DFT results

Formula  Symmetry  System  Functional  Remark  Result  observed
Cs2Pb2Cl3I3  P-4m2  -  PBEsol  -  D_calc 4.551 g/cc; ⟨d_NN⟩ 3.162 Å; lattice parameter along the a axis 5.974 Å; cell length c 11.94 Å; average Pb-site bond length (6 nearest neighbors) 2.992 Å  -
Cs2AgAsBr6  P4/mmm, No. 123  -  WC  -  DOS within ~0.2 eV of E_F 0.134 states/eV per atom  -
TaMoS4  P-6m2, No. 187  +1% biaxial strain in the (0001) plane  r2SCAN+D3(BJ)-ATM  -  lowest optical phonon frequency at Γ (imaginary shown as negative) 23.58 1/cm  -
GaB12C2  R-3m  -  optB86b-vdW  doubtful: it includes the strain energy of another functional's geometry  formation energy per atom 0.0 eV/atom  -
SnSiO4  P21  -  HSE06@PBE  -  calculated minimum direct band gap 4.361 eV  -
KFeCl3  Pnma, No. 62  +1.5% biaxial strain in the (010) plane, other dimensions held  PBEsol  -  maximum spin magnetic moment on a single atom 3.412 Bohr magnetons; strain energy E_s 0.980 meV per atom; half-trace of the in-plane stress tensor (compression negative) 0.808 GPa  unstrained KFeCl3 (Pnma): ordered moment 4.1 μB (for Fe, 4.2 K, neutron powder diffraction)
HfZrN2  Pmma  -  r2SCAN  -  mean atomic volume 12 Å³ per atom  -
Hf2SnSiO8  Imm2  -  HSE06@PBE  -  calculated E_g 4.4 eV  -
CuAlSn2O6  R3, No. 146  -  PBEsol  -  lattice parameter along the a axis 5.269 Å; cell length c 13.64 Å; D_calc 6.438 g/cc; ⟨d_NN⟩ 1.975 Å  -
InTe (indium monotelluride)  -  two-dimensional structure  HSE06@PBE  -  ionization potential 5.7 eV  -
Tl2Y2S3O  Pm  on the lattice of K2Y2S3O  PBE  -  reciprocal of the direction-averaged inverse hole effective mass 0.448 m_e  -
Rb2WCl6  Fm-3m, No. 225  -  PBE  -  mean atomic volume 29 Å³ per atom  volume 27.42 Å³/atom (293 K, diffraction)
InGa2P2As  I-4m2, No. 119  -  PET-OMAD-S (machine-learned potential)  -  mean atomic volume 23 Å³ per atom  -
ordered CdSe0.5Te0.5  P3m1, No. 156  -  GW (G₀W₀@PBEsol)  -  calculated E_g 0.8 eV  -
ordered Sn0.4Si0.6C  P3m1, No. 156  -  PET-OMat-S (machine-learned potential)  -  bulk modulus B 163 GPa  -
cubic perovskite caesium cadmium bromide  -  on the lattice of CsGeBr3  r2SCAN  -  ⟨d_NN⟩ 3.008 Å; average Cd-site bond length (6 nearest neighbors) 2.778 Å  -